First-principles data

With SCAN, we obtain for SnGeSiTe6 (Cc) a calculated electronic band gap of 0.48 eV. With GGA-PBEsol, we obtain for Zr2NbWC4 (C2/m) (-1.2% uniaxial strain along [100]) a calculated electronic band gap of 0.00 eV. Calculations on W3SnSe5Te3 (Pm) (-3% [010] uniaxial strain) with PBE+D3(BJ) yield a D(E) averaged from about 0.4 eV below to about 0.4 eV above EF of 0.282 states/eV per atom, a strain energy per atom of 8.857 meV atom⁻¹ and a uniaxial stress (tension positive) of -4.190 GPa. With PBE0@PBE, we obtain for TlI-type stannous sulfide (+1.6% strain along the [001] axis, no transverse cell relaxation) (remark: doubtful) a calculated min. direct gap of 2.003 eV. In the lab, unstrained SnS (orthorhombic, Pnma) shows a smallest direct gap of 1.3 eV (bulk). With HSE06@PBE, we obtain for the lithium cadmium chloride Li6CdCl8 (Fm-3m) a calculated min. direct gap of 5.512 eV. With HSE06@PBE, we obtain for cubic perovskite cesium trifluorostannate a calculated min. direct gap of 2.198 eV. With GGA-PBE, we obtain for aluminium nitride (AlN) (P6_3/mmc) (starting from the NiAs-type structure) (remark: doubtful: it includes the strain energy of another functional's geometry) an energy relative to zinc blende of 307.8 meV atom⁻¹. Calculations on intermetallic Ru2Cu3 (R-3m) (ε_biax = -1% in the (0001) plane) with GGA-PBEsol yield a cell parameter a of 2.600 Å, a c lattice constant of 31.51 Å, a crystallographic density Dx of 10.61 g cm⁻³, a mean nearest-neighbor separation of 2.537 Å, a shortest center-to-vertex distance in the Ru coordination polyhedron of 2.571 Å and a longest center-to-vertex distance in the Ru coordination polyhedron of 2.655 Å. Calculations on GaSbBN3 (P3m1) with PET-OMAD-S (machine-learned potential) yield an atomic volume of 10.9 A^3/atom. Calculations on TaVSe5 (I4mm) (at 3 GPa) with MACE-MPA-0 (machine-learned potential) yield an atomic volume of 34.9 A^3/atom. Calculations on Cd3HgSeTe3 (R3m) with GGA-PBEsol yield an atomic volume of 32.9 A^3/atom. Calculations on MoSSe (P6_3mc) with PBE+D3(BJ) (remark: without LO-TO splitting) yield a top zone-centre optical mode of 438 cm⁻¹. Experimentally, MoSSe (P3m1) has a highest zone-centre phonon of 442 cm⁻¹ (film, 1 layer, 10 K, Raman). Calculations on CuCoAl2 (P4/mmm) with GGA-PBE (remark: doubtful) yield a Fermi velocity averaged over the Fermi surface of 5.984 10⁵ m/s. With DFT-LDA, we obtain for C54 titanium disilicide (at 9 GPa) a D(E) averaged from about 0.2 eV below to about 0.2 eV above EF of 0.338 states/eV per atom. Calculations on the potassium iron selenide KFeSe2 (C2/c) (ε_biax = +3% in the (001) plane) with r²SCAN (remark: not the ground state) yield a magnetic moment per atom of 0.75 μB per atom. Calculations on Ge2Si (I-4m2) ((001) plane strained biaxially by +2%, remaining dimensions unchanged) with HSE06@PBE yield a calculated electronic band gap of 0.84 eV.